First-principles data

formula  space group  functional  volume [Å³ per atom]  experiment
kesterite-type copper zinc tin sulfide  -  HSEsol  19.5  volume 20.02 Å³/atom (293 K, diffraction)
Li2CuCo2O6  C2/m  r2SCAN meta-GGA  8.9  -
Ge5Ti6  Ibam  GGA-PBEsol  15.5  volume 16.00 Å³/atom (diffraction)
YO  Fm-3m  r2SCAN meta-GGA  13.8  -